We ran r2SCAN+U on Li3MnBr5 [P1] and found that its minimum splitting between the top two valence bands near the VBM is 0.00 eV, its hole effective mass in the lightest direction is 1.45 m_0, its mh* along the heaviest direction is 6.79 m_0 and its energy separation between the highest and second-highest valence bands at the VBM k-point is 0.03 eV.
We ran r2SCAN meta-GGA on InHS2 [Pmn2_1] and found that its density is 4.05 g/cm^3, its decomposition energy (negative if stable) is 18 meV atom⁻¹ and its cohesive energy Ec is 3.19 eV atom⁻¹.
When Ra2Rh5B4 [Fmmm] is calculated with time-dependent LDA, the main peak position of the TDDFT energy-loss function is 25.8 eV.
When Rb2K7(BH4)2 [I-4m2] is calculated with GGA-PBEsol, the density is 1.19 g/cm^3 and the DOS at the Fermi level is 0.29 per eV per atom.
We ran RPBE on SrCu2Si2 [I4/mmm] (compare: mixture) and found that its volume calculated with the RPBE functional is 18.09 Å³ per atom and its formation energy computed using the RPBE functional is -0.329 eV atom⁻¹. Experiment gives it a volume of 17.64 Å³/atom (diffraction).
When Bi2Zn5S8 [P-4m2] is calculated with HSE06 hybrid DFT, the computed energy band gap is 1.1 eV.
When alumotantite (AlTaO4) is calculated with HSE06 hybrid DFT, the computed minimum direct band gap is 5.05 eV.
We ran r2SCAN meta-GGA on HgB2S4 [P-1] and found that its volume is 24 Å³ per atom.
We ran r2SCAN+rVV10 on InSb(P2O7)2 [Pna2_1] and found that its volume is 13 Å³ per atom.
We ran r2SCAN meta-GGA on LiLu(CN2)2 [C2/m] and found that its volume is 12 Å³ per atom.
When Sc2RuRh5C [I4mm] is calculated with r2SCAN+rVV10, the density is 9.61 g/cm^3, the decomposition energy (negative if stable) is 25 meV atom⁻¹, the cohesive energy Ec is 6.36 eV atom⁻¹ and the DOS at the Fermi level is 0.53 per eV per atom.
When TlInPb2 [P4/mmm] is calculated with r2SCAN meta-GGA, the density is 10.24 g/cm^3, the decomposition energy (negative if stable) is 27 meV atom⁻¹, the cohesive energy Ec is 2.52 eV atom⁻¹ and the DOS at the Fermi level is 0.44 per eV per atom.